{"compound": "ordered Ba₀.₅Ca₀.₅Zr₀.₅Ti₀.₅O₃", "space_group": "#99", "method": "DFT-HSE06", "computed smallest valence-to-conduction band gap at the same k-point [eV]": 3.591}
{"compound": "cubic AlN", "space_group": "#216", "system": "+1.5% shear strain between [110] and [001]", "experiment": "AlN (F-43m): smallest direct gap = 5.93 eV (film, spectroscopic ellipsometry)", "method": "WC", "computed smallest valence-to-conduction band gap at the same k-point [eV]": 4.089}